optB88-vdW run on Ag2I4Zn (P-42m) finished: stiffness matrix element C13 = 17.50 GPa, stiffness matrix element C33 = 24.44 GPa, stiffness matrix element C44 = 7.99 GPa, Poisson's ratio (Voigt–Reuss–Hill average) = 0.369, speed of sound (longitudinal, polycrystalline) = 2.171 km s⁻¹, shear sound speed (polycrystalline) = 0.988 km s⁻¹
HSE06 run on MgScGaS4 (Imma) finished: calculated band gap Eg = 1.4 eV
PBEsol run on Ti6O (P-31m), +2% biaxial strain in the (11-20) plane, other dimensions held finished: electronic density of states near the Fermi level (within about 0.2 eV) = 0.816 states/eV per atom, strain-induced change in total energy = 11.98 meV atom⁻¹, average in-plane stress (tensile positive) = 6.082 GPa
HSE06 run on Li2S2ScSe2Tl (P1) finished: mass density = 4.029 g/cc, ⟨dNN⟩ = 2.491 Å, a = 5.877 Å, cell length b = 5.881 Å, lattice parameter c = 7.120 Å, mean interatomic distance between thallium and its 4 nearest neighbouring atoms = 2.597 Å
PET-OMat-S+D3(BJ) (machine-learned potential) run on BiSb3Se6 (Pmn2_1) finished: maximum phonon frequency at Γ (simulation cell) = 208.4 cm-1, energy of mixing ΔE_mix (reference states: Sb2Se3 and Bi2Se3, both in space group Pnma) = 1.331 meV atom⁻¹
SCAN+rVV10 run on MgZnSe2 (R-3m), -2.4% biaxial strain in the (10-10) plane finished: atomic volume = 19 Å³ per atom
HSE06 run on AgMg2AlTe4 (I-42m), at 1.5 GPa finished: calculated Eg (direct) = 2.780 eV
SevenNet-0 (machine-learned potential) run on AuIr3 (R-3m), +2% biaxial strain in the (0001) plane finished: softest optical mode frequency at q = 0 (negative if unstable) = 41.84 cm-1
PBEsol run on CsNaCdSe2 (I-4m2) (remark: without LO-TO splitting) finished: highest phonon wavenumber at q = 0 (without LO–TO splitting) = 242 cm-1
r2SCAN+SOC run on Ba2Ir (P6_3mc) finished: formation energy from the elements = -0.1 eV/atom
LDA run on BiGaO3 (Cm), at 9 GPa finished: calculated Eg (direct) = 2.690 eV
AM05 run on C3Si2Zr (Imm2) finished: atomic volume = 12 Å³ per atom
r2SCAN run on LaPtSn (P-6m2), -2.4% biaxial strain in the (11-20) plane (remark: without LO-TO splitting) finished: highest phonon wavenumber at q = 0 (without LO–TO splitting) = 176 cm-1
DD-RSH-CAM run on WSnO4 (Pnna), +0.75% biaxial strain in the (100) plane (remark: doubtful: the cell may not be fully relaxed) finished: calculated band gap Eg = 2.8 eV [experimental value: unstrained WSnO4 (α (orthorhombic), Pnna): band gap 1.7 eV (indirect, approximate)]
PBEsol run on ordered Sn2.5Ge0.5Si2C (Cm) finished: formation energy from the elements = 0.3 eV/atom
r2SCAN+D3(BJ) run on Mo3S5Te3Ti (P3m1) (remark: without LO-TO splitting) finished: highest phonon wavenumber at q = 0 (without LO–TO splitting) = 441 cm-1
HSE06 run on Cu6NbTi (P4/mmm) finished: formation energy from the elements = 0.1 eV/atom
TASK run on B7P2Bi3Sb2 (R3m), at 7.5 GPa finished: calculated band gap Eg = 0.3 eV
r2SCAN+SOC run on AlGaSeTe3Zn (P1) finished: atomic volume = 29 Å³ per atom
PBEsol run on NiSi (Pmmn) (remark: without LO-TO splitting) finished: highest phonon wavenumber at q = 0 (without LO–TO splitting) = 417 cm-1 [experimental value: NiSi (Pnma): highest zone-centre phonon 398 cm⁻¹ (film, Raman scattering at room temperature)]
BLYP run on Ba2TaO4 (I4/mmm), at 6 GPa finished: electronic density of states near the Fermi level (within about 0.2 eV) = 0.365 states/eV per atom
r2SCAN run on CoIn2Ir3Zr2 (C222), +2% biaxial strain in the (010) plane finished: softest optical mode frequency at q = 0 (negative if unstable) = 47.79 cm-1
r2SCAN+SOC run on B4TaV (P6/mmm) finished: atomic volume = 8 Å³ per atom
OFR2 run on As2CSc2Y2 (I4/mmm), on the lattice of Y2Sc2CSb2 finished: electronic density of states near the Fermi level (within about 0.2 eV) = 0.994 states/eV per atom
r2SCAN run on α-Sn (Fd-3m) (remark: without LO-TO splitting) finished: highest phonon wavenumber at q = 0 (without LO–TO splitting) = 189 cm-1 [experimental value: Sn (diamond cubic (alpha-Sn), Fd-3m): highest zone-centre phonon 198 cm⁻¹ (film, 300 K, Raman spectroscopy)]
PBEsol run on ordered Cd0.5Mg0.5Se0.25Te0.75 (R3m) (remark: without LO-TO splitting) finished: highest phonon wavenumber at q = 0 (without LO–TO splitting) = 276 cm-1
r2SCAN-L run on Al2Pd (Fm-3m) finished: atomic volume = 17 Å³ per atom
rVV10 run on CuEu2Zn (R3m) (remark: without LO-TO splitting) finished: highest phonon wavenumber at q = 0 (without LO–TO splitting) = 190 cm-1
r2SCAN run on AgS8Sc5 (F-43m) finished: a = 10.73 Å, mass density = 3.168 g/cc, ⟨dNN⟩ = 2.497 Å
HSE06 run on AgAsCu2Te4 (I-42m), +1.6% biaxial strain in the (001) plane, other dimensions held finished: strain-induced change in total energy = 4.594 meV atom⁻¹, average in-plane stress (tensile positive) = 1.567 GPa
mBEEF run on In2Ru (Fddd), at 3 GPa finished: atomic volume = 18 Å³ per atom
PBEsol run on AlPS4 (I-4), +1.5% biaxial strain in the (001) plane finished: strain-induced change in total energy = 0.354 meV atom⁻¹, average in-plane stress (tensile positive) = 0.304 GPa